We ran DFT-PBEsol on trigonal CHf2 (space group P-3m1, #164) and found that its ΘD (elastic) is 308.4 K.

We ran MS-PBEl on LaAuAl (space group P-6m2) and found that its atomic volume is 24.1 Å3/atom.

When trigonal Al2MgO6Sn (space group P-3m1, #164) is calculated with MACE-MPA-0+D3(BJ) (machine-learned potential), the Hill-averaged shear modulus GH is 66.31 GPa, the Young's modulus E in the Hill approximation is 167.6 GPa, the single-crystal elastic constant C11 is 294.9 GPa, the single-crystal elastic constant C12 is 115.4 GPa, the single-crystal elastic constant C13 is 64.44 GPa and the single-crystal elastic constant C33 is 118.0 GPa.

As measured, C26H18Se2 (P-1) at ambient pressure has a volume of 11.06 Å³/atom (292 K, diffraction). When triclinic C26H18Se2 (space group P-1, #2) (pressure: 1 GPa) is calculated with rVV10, the atomic volume is 9.8 Å3/atom.

When monoclinic Cl2OSSr2 (space group C2, #5) is calculated with rev-vdW-DF2, the E_f is -2.29 eV per atom.

We ran MACE-MPA-0 (machine-learned potential) on trigonal HfMg8Mn3 (space group P3m1, #156) and found that its lowest Γ-point phonon frequency excluding acoustic modes (imaginary reported as negative) is -103.1 1/cm.

When CoNiSi2 (space group Pmn21) is calculated with DFT-r2SCAN, the density of states within about 0.4 eV of the Fermi energy is 0.383 states/eV per atom.

When orthorhombic ordered Mg0.4Cd0.6Se0.8Te0.2 (space group Imm2, #44) is calculated with DFT-r2SCAN, the CBM effective mass is 0.15 mₑ.

When BaIn (space group I4/mmm) is calculated with PET-OMat-S (machine-learned potential), the E_f is -0.43 eV per atom.

When orthorhombic ordered Ga0.4Al0.6P0.2As0.8 (space group Imm2, #44) (constrained to the In2Al3PAs4 lattice) is calculated with evGW0@PBEsol, the computed Eg^dir is 1.634 eV.

When monoclinic Ge3Sn4 (space group C2/m, #12) is calculated with TM (remark: doubtful: the average over energy may be far from the value at the Fermi level itself, and can even change the other way), the density of states within about 0.2 eV of the Fermi energy is 0.465 states/eV per atom.

When ZrSiO4 (space group I41/amd) (+2% biaxial strain in the (110) plane) is calculated with DFT-r2SCAN, the energy relative to the unstrained structure is 8.491 meV per atom and the ⟨σ∥⟩ (tension positive) is 6.349 GPa.

When triclinic C3Cu2S3 (space group P-1, #2) is calculated with PET-OMAD-S (machine-learned potential), the atomic volume is 14.2 Å3/atom.

When rhombohedral IrLiO6Sn2 (space group R3, #146) is calculated with DFT-HSE06, the computed band gap is 1.70 eV.

When tetragonal ordered HfIn0.8Al0.2 (space group P4/mmm, #123) is calculated with DFT-r2SCAN, the ρ is 11.02 g/cm3, the average nearest-neighbor distance ⟨dNN⟩ is 3.032 Å, the lattice parameter a is 3.074 Å, the cell length c is 22.00 Å and the avg. 1NN shell distance (In site) is 3.221 Å.

We ran DFT-r2SCAN on monoclinic Co3Mo2Ru7 (space group Pm, #6) and found that its density of states within about 0.4 eV of the Fermi energy is 0.891 states/eV per atom, its near-EF spin polarization is -9.35 % and its highest spin magnetic moment among all atomic sites is 1.560 μ_B.